Simulation summary

| Formula | Space group | System | Functional | Result | expt. |
|---|---|---|---|---|---|
| orthorhombic Mn₃Se₂S₄ | Pbca, orthorhombic | - | DFT (r2SCAN) | largest atomic moment 4.29 μB; magnetisation 0.00 T; lead of parallel spins over the best other order -107 meV per magnetic atom | - |
| monoclinic LiGe₃SbTe₅ | Cm, monoclinic | - | hybrid DFT (HSE06) | theoretical band gap 0.83 eV | - |
| Gd3CuO6 | P-1 | - | DFT (r2SCAN) | formation energy -2.97 eV per atom | - |
| trigonal MnCo₃Ge₂ | P3̄m1, trigonal | - | DFT (r2SCAN) | volume 11.7 Å³ per atom | - |
| tetragonal Y₂FeAl₄Ge₂ | I4/mmm, tetragonal | - | DFT (r2SCAN) | theoretical band gap 0.00 eV | - |
| cubic VCo | Pm3̄m, cubic | - | DFT (r2SCAN) | bulk modulus 208 GPa | - |
| monoclinic LaMoO₄ | C2/c, monoclinic | - | r2SCAN0 | theoretical least direct gap 2.51 eV; density 6.10 g/cm³; energy above competing phases -10 meV/atom | - |
| orthorhombic FeOCl | Pmmn, orthorhombic | - | r2SCAN+U+rVV10 | bulk modulus 44 GPa | bulk modulus 45 GPa (FeOCl type, 6 K, XRD equation of state) |
| hexagonal SrBe₃O₄ | P6̄2c, hexagonal | substrate: sapphire(0001) | DFT (r2SCAN) | strain at the best simple match to sapphire(0001) 3.8 %; strain at the best match to sapphire(0001) that keeps its symmetry 3.8 %; strain at the best simple match to sapphire(0001) that keeps its symmetry 3.8 %; smallest cell that fits sapphire(0001) within 2% 235 Å² | - |
| triclinic Li₃MoO₄ | P1̄, triclinic | (101̄)-oriented surface | DFT (r2SCAN) | ionization potential 4.51 eV | - |
| NiAs-type TiS | - | - | DFT (PBEsol) | bulk modulus 155 GPa | - |
| Co3GaSn5 | C2/m | - | DFT (r2SCAN) | largest atomic moment 0.85 μB; magnetisation 0.07 T; size of the spin polarisation at Fermi level 59 %; lead of parallel spins over the best other order 13 meV per magnetic atom | - |
| rhombohedral Zr₃NbC₄ | R3̄m, rhombohedral | - | DFT (r2SCAN) | density 6.85 g/cm³; energy above competing phases 7 meV/atom; cohesive energy 7.67 eV/atom; states at Fermi level 0.25 per eV per atom | - |
| tetragonal YAgHg₂F₈ | I422, tetragonal | - | DFT (r2SCAN) | density 7.23 g/cm³; energy above competing phases 24 meV/atom; cohesive energy 3.72 eV/atom | - |
| usovite (Ba₂CaMgAl₂F₁₄) | - | - | DFT (r2SCAN) | formation energy -4.07 eV per atom | - |
| InGeSe | R-3m | - | derived from G0W0 from HSE06 | widening of HSE06's gap by G0W0 0.28 eV | - |
| cubic Rb₂NaAsF₆ | Fm3̄m, cubic | - | DFT (r2SCAN) | formation energy -2.69 eV per atom | - |
| tetragonal MnCuAl₂ | I4/mmm, tetragonal | (213)-oriented surface | DFT (r2SCAN) | surface energy 1.41 J/m² | - |
| BaSbF5 | Pbcm | - | DFT (r2SCAN) | bulk modulus 30 GPa | - |
| rhombohedral TlAgO₂ | R3̄m, rhombohedral | - | DFT (r2SCAN) | relative energy of the chalcopyrite form 156 meV per atom | - |
| tetragonal SrPdIn₃ | I4mm, tetragonal | - | DFT (r2SCAN) | net magnetic moment 0.00 μB per atom | - |
| tetragonal Zr₃Ni₄Sb₄ | I4̄2m, tetragonal | - | DFT (r2SCAN) | density 7.47 g/cm³; energy above competing phases -72 meV/atom; cohesive energy 4.90 eV/atom | - |
| monoclinic NiTeO₄ | P2₁/c, monoclinic | (111̄)-oriented surface | r2SCAN+U | surface energy 1.07 J/m² | - |
| orthorhombic K₃TeCl | Pnma, orthorhombic | - | r2SCAN+rVV10 | volume 38.1 Å³ per atom | - |